Crystal  Symmetry  Case  measured  Method  Remark  Result
delta′-Ti2N  I41/amd  H substituting for N, 1 in 10  -  GGA-PBE  -  substitution energy 3.68 eV
HfSTe  P3m1, trigonal  -  -  SevenNet-0 (machine-learned potential)  doubtful: it includes the strain energy of another functional's geometry  formation energy from the elements -1.19 eV atom⁻¹
Hf3TiN4  Pm-3m  V substituting for Ti, 1 in 4  -  GGA-PBE  doubtful: it includes the strain energy of another functional's geometry  substitution energy 1.69 eV
La2Ni2In (100)  P4/mbm, tetragonal  11.3 Å film  -  r²SCAN  -  D(E) averaged from about 0.2 eV below to about 0.2 eV above EF 0.765 states/eV per atom
zinc-blende ZnSe  F-43m  (110) surface, 8.0 Å film  electron affinity = 4.12 eV ((110) face, photoemission ionisation energy minus band gap)  HSE06@PBE  -  EA 3.46 eV
CoCu2 (001)  I4/mmm, tetragonal  22.5 Å film  -  SevenNet-l3i5 (machine-learned potential)  -  surface energy 1.30 J/m2
Mg2ZnO3  I4/mmm, tetragonal  under +0.75% of biaxial strain in the (001) plane  -  GGA-PBEsol  -  calculated maximum gap around the Fermi energy 2.333 eV; calculated energy gap between occupied and unoccupied states 2.333 eV
PtPdSi2  Pmc21  (010) surface, 12.1 Å film  -  vdW-DF-cx  -  workfunction 4.78 eV
InGaSeTe  P3m1  I substituting for Te (next to 3 Ga), 1 in 8  -  r2SCAN+D4  -  calculated maximum gap around the Fermi energy 0.417 eV; calculated energy gap between occupied and unoccupied states 0.000 eV
Au5Ga  R32  -  -  GGA-PBE  -  D(E) averaged from about 0.4 eV below to about 0.4 eV above EF 0.350 states/eV per atom
B2PN  P-4m2, tetragonal  carbon dopant on a phosphorus site, 1 in 8  -  r²SCAN  doubtful  substitution energy -0.23 eV
LaRhGe3 (100)  I4mm, tetragonal  6.7 Å film  -  GGA-PBE  -  D(E) averaged from about 0.2 eV below to about 0.2 eV above EF 0.374 states/eV per atom
Hf4CNS2  P-3m1, trigonal  neutral nitrogen vacancy, 32-atom cell  -  GGA-PBE  -  mean outward relaxation of the nearest neighbours around the defect 0.012 angstrom; maximum host-atom displacement 0.032 angstrom
MgAlB4  Immm, orthorhombic  neutral magnesium vacancy, 24-atom cell, from the pure elements  -  r²SCAN  -  formation energy E_f 2.12 eV
CrMoO6  Pm  -  -  r2SCAN+rVV10  doubtful  directionally averaged hole effective mass (harmonic mean) 2.260 m_0
monoclinic As2Se3  P21/c  sheet, 3 layers  bulk As2Se3 (monoclinic, P21/c): optical gap = 2.0 eV (single crystal, 10 K, direct-transition fit to absorption edge)  r2SCAN+D3(BJ)  -  calculated electronic band gap 1.76 eV
monoclinic Ga2O3 (100)  -  17.7 Å film  -  DFT-LDA  -  average distance from each atom to its closest neighbor 1.851 angstrom; vertical distance between the film's topmost and bottommost nuclei 15.85 angstrom; minimum interatomic distance 1.815 angstrom
YCrO3  Pnma, orthorhombic  -  ordered moment = 2.96 μB (for Cr, 4.2 K)  PBE+U  not the ground state  largest on-site spin moment 2.866 μB
ordered Al0.5Ga0.5As (010)  Cm, monoclinic  11.9 Å film  -  optB88-vdW  -  EA 3.83 eV
ordered Sc0.25In0.25Al0.5N  Imma, orthorhombic  -  -  GGA-PBEsol  -  formation energy from the elements -1.07 eV atom⁻¹
Ga3AlAs2Bi2  Cm  -  -  PET-MAD-S 1.6+D3(BJ) (machine-learned potential)  -  bulk modulus B0 54 GPa
orthorhombic SnSe  Pnma, orthorhombic  2D sheet, 2 layers  SnSe (orthorhombic (GeS-type, Pnma)): electron affinity = 4.03 eV ((100) face, photoemission plus optical absorption)  HSE06@PBE  -  EA 3.37 eV
InGaSe2  Pmn21  sheet, 2 layers  -  PBE+D3  -  E_vac − E_VBM 5.56 eV
Ti2HfCN2  P3m1  -  -  GGA-PBEsol  -  formation energy from the elements -1.61 eV atom⁻¹
VTaTe4  P2/m, monoclinic  2D sheet, 2 layers  -  LDA (VWN)  -  total magnetic moment per atom 0.14 μ_B/atom
ordered In0.75Ga0.25As  P1, triclinic  neutral antisite arsenic on the indium sublattice (site 3 of 3), 32-atom cell, from the pure elements  -  GGA-PBE  doubtful: it includes the strain energy of another functional's geometry  formation energy E_f 1.42 eV
rucklidgeite (PbBi2Te4)  R-3m  sheet, 2 layers  -  HSE  -  calculated minimum direct energy gap 0.957 eV
Ga6PAs2Sb3  Pm, monoclinic  -  -  HSE  doubtful: the step to a band edge, which was taken from another method's bands, may not hold here  calculated electronic band gap 0.22 eV
L12 Pd3Pt  Pm-3m, cubic  -  -  GGA-PBEsol  -  mean atomic volume 14.6 A^3/atom
Si3GeN4O2  P1  -  -  GGA-PBEsol  -  formation energy from the elements -1.45 eV atom⁻¹
Au3CuIn2 (110)  P4mm, tetragonal  7.5 Å film  -  r2SCAN+D4  -  workfunction 4.49 eV
FeCo3Ni4B4  Amm2, orthorhombic  -  -  PET-OMat-S (machine-learned potential)  -  polycrystalline shear wave velocity 3.684 km s⁻¹; ΘD (elastic) 596.5 K